{"compound": "U3Co3Sb4", "space_group": "I-43d", "method": "DFT-HSE06", "calculated E_g [eV]": 0.00, "lab value": "band gap 0 eV (metallic, no gap)"}
{"compound": "Sc3V2Si3", "space_group": "P63/mcm", "method": "DFT-r2SCAN", "DOS at the Fermi level [per eV per atom]": 0.29}